Simulation summary

[HSE06@PBE] CdS2Zn [P3m1]: computed E_gap = 2.44 eV
[r2SCAN] VW3 [Cmmm], -1% biaxial strain in the (001) plane: computed E_gap = 0.00 eV
[HSE06@PBE] dibasic sodium phosphate [P21]: computed E_gap = 6.83 eV
[LAK] zirconium titanate [Cmmm], +1.6% biaxial strain in the (100) plane: computed E_gap = 2.63 eV; vs expt.: unstrained ZrTiO4 (alloy, Pbcn): band gap = 3.65 eV (diffuse reflectance at room temperature)